Simulation summary

| crystal | symmetry | case | experimental value | functional | mean atomic volume [Å3/atom] |
|---|---|---|---|---|---|
| rhombohedral Al4C3 | No. 166 | uniaxial strain ε = +1.2% along [11-20] | unstrained Al4C3 (R-3m): volume = 11.42 Å³/atom (diffraction) | PET-OMAD-S (machine-learned potential) | 11.6 |